[revPBE+D3] γ-Sn3N4: average volume per atom = 13 A^3/atom
[r2SCAN0] indium selenide (In4Se3) [Pnnm]: average volume per atom = 29 A^3/atom
[r2SCAN] sodium oxide (Na2O2) [P-62m]: average volume per atom = 12 A^3/atom [observed: volume 12.40 Å³/atom (diffraction)]
[r2SCAN+D4] alpha-CaH2: average volume per atom = 12 A^3/atom [observed: volume 12.23 Å³/atom (293 K, diffraction)]
[MACE-MPA-0 (a learned potential that was trained on PBE), at its own relaxed structure and not DFT's] HgF2 [Fm-3m]: average volume per atom = 15 A^3/atom [observed: volume 14.17 Å³/atom (diffraction)]
[revPBE+D3] zinc-blende GaP [F-43m]: average volume per atom = 20 A^3/atom [observed: volume 20.24 Å³/atom (diffraction)]
[BLYP] zinc-blende BeSe [F-43m]: average volume per atom = 18 A^3/atom
[r2SCAN+D4] BiCu3O2(SeO3)2Cl francisite: average volume per atom = 15 A^3/atom [observed: volume 14.73 Å³/atom (diffraction)]
[PBE] sodium titanium oxide (Na2Ti6O13) [C2/m]: average volume per atom = 12 A^3/atom [observed: volume 12.20 Å³/atom (diffraction)]
[MS2] barium zirconium sulfide (Ba2ZrS4) [I4/mmm]: average volume per atom = 28 A^3/atom
[PET-MAD (a learned potential that was trained on r2SCAN), at its own relaxed structure and not DFT's] C15 LuAl2: average volume per atom = 19 A^3/atom
[vdW-DF2] LiOH [P4/nmm]: average volume per atom = 9 A^3/atom [observed: volume 9.08 Å³/atom (diffraction)]